DFT results

AgBiTe2 [Pnma]; HSE06; theoretical VBM–CBM gap 1.04 eV; vs expt.: AgBiTe2 (rocksalt (B1), Fm-3m): band gap = 0.3 eV
KScGeS4 [P21/m, monoclinic]; r²SCAN+rVV10; mean atoms-in-molecules (AIM) basin volume for K 21.5 Å³; mean atoms-in-molecules (AIM) basin volume for Sc 10.8 Å³; mean atoms-in-molecules (AIM) basin volume for Ge 11.8 Å³; mean atoms-in-molecules (AIM) basin volume for S 30.3 Å³
Be4H7Br [Pmn21]; r²SCAN shifted to the HSE06 gap; long-wavelength refractive index 1.74; high-frequency dielectric constant ε∞ 3.04; refractive index at 589 nm 1.77; long-wavelength birefringence 0.030; birefringence (λ = 589 nm) 0.032; Abbe's number 39
K4LiReO6 [C2/m]; r2SCAN; minimum rhenium–oxygen bond distance d_min 1.86 Å; minimum lithium–oxygen bond distance d_min 2.15 Å; minimum potassium–oxygen bond distance d_min 2.55 Å
NaVI4 [P-1, triclinic]; r²SCAN+U+rVV10; in-plane conduction-band effective mass 4.6 m₀; electron density-of-states effective mass 3.9 m₀; CB effective density of states at 300 K 1.9e+20 per cm³; splitting between the lowest CB and the next like-spin CB 0.86 eV; spin splitting between the conduction band edges 1.46 eV; effective mass of holes 1.2 m₀
D022 vanadium trialuminide; r2SCAN; E_f -0.34 eV/atom; vs expt.: formation enthalpy = -111 kJ/mol (at 298 K, by calorimetry)
La6BiTe5 [C2/m, monoclinic]; r²SCAN+rVV10; free-carrier plasma frequency 4.07 eV; RMS Fermi velocity 5.88 ×10⁵ m/s; ρ·λ 18.2 ×10⁻¹⁶ Ω m²; ħω_p,min 3.95 eV; highest plasma frequency ωp in any direction 4.20 eV; product of resistivity and electron mean free path along the most favourable axis 17.5 ×10⁻¹⁶ Ω m²
C9H16N2O6 [Cc, monoclinic]; r²SCAN+rVV10 shifted to the HSE06 gap; refractive index for 589 nm light polarised at an angle of 24° to the a-axis 1.56; refractive index n along [010] at λ = 589 nm 1.62; n at 589 nm along the indicatrix axis 20° from the crystallographic c axis 1.64